First-principles data

Formula & Space group & Case & lab value & Method & Remark & Result \\
\hline
Ga$_{3}$NAs$_{2}$ & I-4m2 & - & - & DFT-PBE & - & D$_{calc}$ 5.386 g/cc; mean NN distance 2.277 angstrom; lattice parameter along the a axis 3.802 angstrom; length of lattice vector c 15.92 angstrom; mean bond length between the N site and its 4 nearest neighbours 2.134 angstrom \\
fluorite-type NiSi$_{2}$ & - & -1% axial strain in the [111] direction & unstrained NiSi2 (Fm-3m): volume = 13.17 Å³/atom (diffraction) & PET-OMAD-S (machine-learned potential) & - & cell volume per atom 13 Å³ per atom \\
Rb2CdSeSO6 & No. 160 & - & - & DFT-PBEsol & - & lattice parameter along the a axis 5.656 angstrom; length of lattice vector c 19.59 angstrom; D$_{calc}$ 4.501 g/cc; mean NN distance 1.935 angstrom \\
CoKF$_{3}$ & P4/mmm & - & CoKF3 (cubic perovskite, Pm-3m): density = 3.821 g/cm³ (298 K, X-ray density) & DFT-PBEsol & - & lattice parameter along the a axis 4.004 angstrom; length of lattice vector c 4.060 angstrom; D$_{calc}$ 3.956 g/cc; mean NN distance 2.173 angstrom; d$_{min}$(K–first shell) 2.831 angstrom; maximum distance from K to its first-shell neighbors 2.851 angstrom \\
ordered In$_{0.75}$Al$_{0.25}$N & Cm & - & - & GFN1-xTB (tight binding) & - & cell volume per atom 16 Å³ per atom \\
defect chalcopyrite CdGa2Se4 & I-4 & -1% biaxial strain in the (001) plane & unstrained CdGa2Se4 (I-4): volume = 25.28 Å³/atom (diffraction) & PET-OMat-S+D3(BJ) (machine-learned potential) & - & cell volume per atom 25 Å³ per atom \\
filled skutterudite Fe$_{4}$LaP$_{12}$ & - & +2.25% biaxial strain parallel to (001) & unstrained Fe4LaP12 (Im-3): band gap = 0 eV (a metal, no gap) & rev-vdW-DF2 & - & calculated energy band gap 0.0 eV \\
Tl2TiF6 & P-3m1 & - & - & DFT-PBE & - & elastic constant C$_{33}$ 28.35 GPa; elastic constant C$_{44}$ 3.60 GPa; polycrystalline Poisson's ratio ν (Hill average) 0.398; v$_{L}$ (polycrystal) 2.207 km/s \\
CdI2 & - & sheet & - & DFT-PBEsol & - & CBM depth below vacuum 3.8 eV \\
AgSb$_{2}$Au & Cmmm & under an applied pressure of 4.5 GPa & - & DFT (LDA) & - & maximum distance from Sb to its first-shell neighbors 3.133 angstrom; volumetric strain -4.803 % \\
Pd$_{4}$Au & R-3m & - & - & EAM (force field) & without LO-TO splitting & top zone-centre optical mode 202 1/cm \\
ordered In$_{0.5}$Ga$_{0.5}$Se & P-6m2 & +0.8% biaxial strain parallel to (0001) & - & GLLB-SC & - & hole effective mass (harmonic mean over directions) 0.285 m_e \\